time-dependent LDA predicts that trigonal Zr₃Re₄Os₅ (P3m1) has a main peak of electron energy loss by TDDFT of 24.5 eV.

r2SCAN meta-GGA predicts that tetragonal KPt₂Be₂ (I4/mmm) has a density of 7.55 g/cm³, a cohesive energy of 4.39 eV/atom and a states at Fermi level of 0.212 per eV per atom.

r2SCAN meta-GGA gives orthorhombic Cu₆AlSn (Pmm2) a phonon-limited resistivity at 300 K along the best direction of 4.40 μΩ cm, a ratio of the highest to the lowest resistivity by direction of 1.51, a phonon-limited resistivity at 77 K by Ziman's formula in r2SCAN of 0.95 μΩ cm, a rise of the phonon-limited resistivity with temperature at 300 K in r2SCAN of 0.358 % per K, a Drude lifetime of the electrons at 300 K in r2SCAN of 14.3 fs and a plasma energy in r2SCAN of 7.85 eV.

DFT (PBEsol) gives hexagonal CsNb₉S₁₈ (P6̄m2) (wavelength: 555, thickness: 200) a contrast of the reflectance between polarisations at 555 nm of 8 points.

HSE06 hybrid DFT predicts that monoclinic Ti₂O₃(OH)₂·2H₂O (Cm) has a calculated least direct gap of 4.65 eV.

r2SCAN meta-GGA gives BaIn4P (Cmcm) a width of the hyperbolic range of photon energy of 0.42 eV, a chroma C* of 2, a lightness L* of 87, a redness a* of 0.00, a yellowness b* of 2 and a least plasma energy over polarisations of 1.75 eV.

DFT (PBEsol) predicts that cubic sodium calcium orthosilicate (Na₂CaSiO₄) (P2₁3) (compare: mixture) has a volume in PBEsol of 12.77 Å³ per atom and a formation energy in PBEsol of -2.505 eV per atom. Measurements on Na2CaSiO4 (P213) find a volume of 13.08 Å³/atom (diffraction).

r2SCAN meta-GGA predicts that LaMoN3 (R3c) has a formation energy of -1.10 eV per atom.